formula & space group & method & volume [Å³/atom] & experiment \\
\hline
hcp Li & - & r²SCAN & 21.0 & volume = 21.34 Å³/atom (78 K, diffraction) \\
CsBiCuF$_6$ & P1, no. 1 & r²SCAN & 19.5 & - \\
Sc$_4$Ni$_2$IrCu & R$\bar{3}$m, no. 166 & r²SCAN & 16.2 & - \\
Sr$_3$PdIn$_3$Ge$_2$ & P$\bar{6}$2m, no. 189 & r²SCAN & 25.6 & - \\
ZrPtP & P$\bar{6}$m2, no. 187 & r²SCAN & 17.0 & - \\
DyFeB$_4$ & Pbam, no. 55 & r²SCAN & 9.5 & - \\
Cs4SmTb3Se8 & R-3m & r2SCAN+rVV10 & 32.4 & - \\
CeU2O7 & C2/m & r2SCAN+U & 13.4 & - \\
MnCl$_3$ & P$\bar{1}$, no. 2 & r2SCAN+U+rVV10 & 23.1 & - \\
Rb$_2$NiCo$_2$S$_4$ & Fmmm, no. 69 & r²SCAN & 22.2 & - \\
Zr$_2$TiNbO & P4/mmm, no. 123 & r²SCAN & 16.8 & - \\
CaLaNiO$_4$ & I4mm, no. 107 & r2SCAN+U & 12.4 & - \\
SrNiOsP$_2$ & I$\bar{4}$m2, no. 119 & r²SCAN & 17.8 & - \\
Pt$_2$Ag$_3$Au$_2$ & C2/m, no. 12 & r²SCAN & 16.7 & - \\
YMg$_2$Ge$_2$ & I4/mmm, no. 139 & r²SCAN & 20.9 & - \\
ScNpO$_4$ & Cmmm, no. 65 & r²SCAN & 13.3 & - \\
Y$_2$(SO$_4$)$_3$ & C2/c, no. 15 & r²SCAN & 13.2 & Y2(SO4)3 (Pbcn): volume = 15.91 Å³/atom (diffraction) \\
NaAl$_2$O$_2$(PO$_4$) & C2/c, no. 15 & r²SCAN & 11.5 & - \\
Ac$_2$ScGaO$_6$ & Fm$\bar{3}$m, no. 225 & r²SCAN & 13.0 & - \\
MnAuTe$_4$ & C2/m, no. 12 & r2SCAN+rVV10 & 26.7 & - \\
Sc3Mn2IrGe3 & Amm2 & r²SCAN & 17.0 & - \\
LaY$_6$Al$_2$ & C2/m, no. 12 & r²SCAN & 30.0 & - \\
Pd2ZrAl & P4/mmm & r²SCAN & 16.1 & - \\
NaMnF$_3$ & R3c, no. 161 & r2SCAN+U & 13.0 & NaMnF3 (Pnma): volume = 12.76 Å³/atom (diffraction) \\